First-principles data

manganese iron vanadium oxide Mn₂FeVO₆ (space group P1̄) by DFT-r2SCAN → net magnetic moment 0.0 μB/atom
Ni3Pd (space group Fm-3m) by SCAN → net magnetic moment 0.6 μB/atom; vs experiment: Ni0.75Pd0.25 (alloy, Fm-3m): saturation moment per atom 0.59 μB
calcium ruthenium oxide Ca₂RuO₄ (space group Cmce), -2% isotropic strain within the (001) plane by DFT-PBEsol → net magnetic moment 0.2 μB/atom
Ti₃Ag intermetallic (space group Pm3̄m), -1% isotropic strain within the (001) plane by DFT-PBEsol (remark: doubtful: differences from other cells or methods may come from unequal k-meshes, smearings or other settings) → net magnetic moment 0.0 μB/atom
Co₃Au₂Ag₃Sn₄ intermetallic (space group P2/m) by DFT-PBE → net magnetic moment 0.2 μB/atom
manganese iron telluride MnFeTe₂, sheet, uniaxial ΔL/L0 = +1% along the in-plane direction orthogonal to a shortest lattice vector by DFT-PBEsol → net magnetic moment 1.0 μB/atom
ThCr2Si2-type Co₂TlS₂ by vdW-DF-cx → net magnetic moment 0.3 μB/atom; vs experiment: net moment 0.328 μB/atom (from the saturation magnetisation)
cobalt iron oxide CoFe₂O₄ (space group Fd3̄m), at 10 GPa by DFT-PBEsol → net magnetic moment 0.7 μB/atom; vs experiment: CoFe2O4 (spinel, Fd-3m) at ambient pressure: saturation moment per atom 0.529 μB
Fe₃In intermetallic (space group Pm3̄m) by rSCAN → net magnetic moment 1.9 μB/atom
CoInNi intermetallic (space group P3m1), constrained to the CoAgNi lattice by DFT-PBEsol → net magnetic moment 0.0 μB/atom
manganese platinum telluride MnPtTe₂ (space group P3̄m1), ε_[112̄0] = -0.75%, uniaxial by DFT-PBE → net magnetic moment 0.0 μB/atom
VOCl (space group Pmmn), -2.4% isotropic strain within the (001) plane by DFT (LDA) → net magnetic moment 0.7 μB/atom